DFT results

bcc indium, (110)-oriented surface, thickness t = 15.8 Å
functional: r2SCAN meta-GGA
γ_surf: 0.36 J m⁻²
lab value: In (I4/mmm): mean surface energy 0.63 J/m² (generally measured just below the melting point)

sodium telluride (Fm-3m, no. 225), (111)-oriented surface, thickness t = 12.3 Å
functional: PBE0@PBE
CBM depth below vacuum: 1.32 eV

CaCuAlSb2 (P3m1)
functional: MACE-MPA-0 (machine-learned potential)
bulk modulus B: 45 GPa

Ga6TeSe5 (Cm, no. 8), freestanding sheet, 1-layer slab
functional: PBE+D3(BJ)
theoretical bandgap: 1.77 eV

Pb2Mo (P6222, no. 180)
functional: EAM (force field)
atomic volume: 25.5 Å³ per atom

Ge5Si7 (P3m1, no. 156), neutral vacant Ge site (site 1 of 5), simulation box of 36 atoms
functional: r2SCAN meta-GGA
remark: doubtful: the moment doesn't fit the electron count, so bands are partly filled on this k-mesh
M_tot per cell: 0.746 μB
largest on-site spin moment: 0.134 μB

KBa3Ru2O9 (P63/mmc)
functional: r2SCAN meta-GGA
largest on-site spin moment: 1.177 μB

ordered Ta0.2Nb0.8N (Amm2, no. 38)
functional: DFT-LDA
ΔE_f: -1.80 eV/atom

antimony(III) sulfide (C2/m, no. 12), freestanding sheet, 2L
functional: PBE+D3(BJ)
CBM depth below vacuum: 4.81 eV

SnPbO2 (Pmma, no. 51), freestanding sheet, 1-layer slab
functional: HSE06@PBE
theoretical lowest direct bandgap: 3.597 eV

graphite (carbon) (P63/mmc, no. 194), freestanding sheet, 2L
functional: r2SCAN meta-GGA
remark: doubtful
vacuum work function: 4.35 eV
lab value: C (graphene, P63/mmc): work function 4.5 eV (monolayer, UPS)

PbInTe2 (R-3m, no. 166), Sn substitutional on In, substituted fraction x = 1/7
functional: SevenNet-l3i5 (machine-learned potential)
substitution energy: -0.02 eV

Mg2FeNiF8 (Immm)
functional: HSE06 hybrid DFT
largest on-site spin moment: 3.735 μB

CdBrCl (Cm, no. 8)
functional: PET-MAD-S 1.6+D3(BJ) (machine-learned potential)
ΔE_f: -1.33 eV/atom

TlErSeTe (R3m, no. 160), (11-20)-oriented surface, thickness t = 4.3 Å
functional: DFT (PBE)
CBM depth below vacuum: 5.22 eV

CdBiO2Cl (P21/m), sheet, 1 layer
functional: PBE+D3(BJ)
mean NN distance: 2.232 Å
vertical height h between the lowest and highest atoms: 6.053 Å
cell parameter a: 4.263 Å
b: 7.512 Å

SnC (R3m), B substituting for C (site 2 of 5), 20% B
functional: HSE06 hybrid DFT
remark: doubtful: the moment doesn't fit the electron count, so bands are partly filled on this k-mesh
theoretical E_LUMO − E_HOMO: 0.000 eV
M_tot per cell: 0.556 μB
largest on-site spin moment: 0.253 μB

Sn2GeSe6 (P-31m)
functional: SevenNet-0+D3(BJ) (machine-learned potential)
ΔE_f: -0.36 eV/atom

W2Nb2S5Se3 (P3m1, no. 156), P substitutional on S (site 1 of 5), substituted fraction x = 1/15
functional: r2SCAN meta-GGA
remark: doubtful: it includes the strain energy of another functional's geometry
substitution energy: 1.99 eV

SiC (Amm2), neutral C vacancy (next to 2 C), under +3% of biaxial strain in the (001) plane (on the ordered crystal's own axes), 32-atom cell
functional: HSE06 hybrid DFT
theoretical E_LUMO − E_HOMO: 0.000 eV

Al4Ga2SbPAs4 (C222, no. 21)
functional: GFN1-xTB (tight binding)
shear sound speed (polycrystalline): 2.546 km/s
θ_D from the mean sound velocity: 299.0 K

Ge2SSe (P21/m), sheet, 2 layers
functional: rev-vdW-DF2
mean NN distance: 2.481 Å
vertical height h between the lowest and highest atoms: 7.814 Å
average interlayer spacing: 5.257 Å

HgZnS2 (P63mc)
functional: DFT (PBEsol)
theoretical lowest direct bandgap: 0.366 eV

MoSSe (P-3m1), Te substituting for S, 1 in 8
functional: r2SCAN+rVV10
theoretical width of the largest electronic gap close to E_F: 0.748 eV
theoretical E_LUMO − E_HOMO: 0.748 eV
lab value: MoSSe (P3m1): band gap 1.96 eV (film, 1 layer, 13 K, scanning tunnelling spectroscopy)